DFT results

Within HSE06 hybrid DFT, ordered Ga0.25Al0.75N (Cm, #8) (biaxially strained by -1.5% in the (001) plane) is found to have a calculated band gap of 5.05 eV. Experiment gives Ga0.25Al0.75N (alloy, wurtzite, P63mc) a band gap of 5.25 eV (film, 300 K, deep-UV photoluminescence). Within HSE06 hybrid DFT, Sr2MnO3 (Immm) (-0.5% uniaxial strain along [010]) is found to have a calculated band gap of 0.00 eV. Within DFT-LDA, PdTa4 (Fmmm, #69) is found to have a calculated band gap of 0.00 eV. I3PZn3 (Pm, #6) was studied in HSE03, where its calculated band gap equals 2.83 eV. Mo2Ru3 (I4/mmm, #139) (fixed V2Ru3 cell) was studied in WC, where its calculated band gap equals 0.00 eV. Ga4PAs2Sb (R3m) was studied in HSE06+D3(BJ), where its calculated band gap equals 0.44 eV. BInN2 (P-4m2, #115) (at a pressure of 4.5 GPa) was studied in MS-B86bl, where its calculated band gap equals 0.89 eV. La2AgNiSb2 (P-6m2) was studied in HSE06 hybrid DFT, where its calculated band gap equals 0.00 eV. Within HSE06 hybrid DFT, CaS4W (I41/a, #88) is found to have a calculated band gap of 1.65 eV. Within revM06, RaMg2Se3 (Immm) is found to have a calculated band gap of 4.09 eV. Within DFT (PBEsol), LuPdSn (P-62m, #189) is found to have a calculated band gap of 0.00 eV. Within r²SCAN+rVV10, ordered GaTe0.25Se0.25S0.5 (Cm, #8) (+2% equibiaxial strain in (100), other strain components zero) is found to have a calculated band gap of 0.93 eV. AuBiRb2 (Cmcm, #63) was studied in SG4, where its calculated band gap equals 0.86 eV. Hg2Mg3Te6Zn (P3m1, #156) was studied in DSH, where its calculated band gap equals 1.34 eV. AlBa2Zn2 (Immm, #71) (fixed Sr2Zn2Al cell) was studied in MS2, where its calculated band gap equals 0.00 eV. La2NaO6Ta (P21/c, #14) (biaxially strained by -1.6% in the (010) plane) was studied in HSE12s+SOC, where its calculated band gap equals 5.93 eV. ZrPd2Al (Fm-3m) (on the lattice of ZrPd2In) was studied in revTPSS, where its calculated band gap equals 0.00 eV. In experiments on unstrained ZrPd2Al (Heusler, Fm-3m), the band gap is 0 eV (a metal, no gap). Within HSE06 hybrid DFT, ZnPbHg2SeTe3 (Pmm2) is found to have a calculated band gap of 0.48 eV. 4H-CSi (biaxially strained by -1% in the (10-10) plane) was studied in HSE06 hybrid DFT, where its calculated band gap equals 3.13 eV. Experimentally, unstrained CSi (4H, P63mc) has a band gap of 3.26 eV (300 K). Within HSE06 hybrid DFT, Au2Cl6Ra (Immm, #71) is found to have a calculated band gap of 0.00 eV. Within MVS, MgS5SeZn5 (Cm, #8) is found to have a calculated band gap of 3.27 eV. Within HSE06 hybrid DFT, ordered Cs0.5K1.5AuAs (Pm, #6) is found to have a calculated band gap of 1.47 eV. CN3RuTi3 (Pmm2, #25) was studied in AM05, where its calculated band gap equals 0.00 eV. Y2Ag2Te (P-6m2) (on the lattice of Y2Cu2Te) was studied in HSE06 hybrid DFT, where its calculated band gap equals 0.00 eV.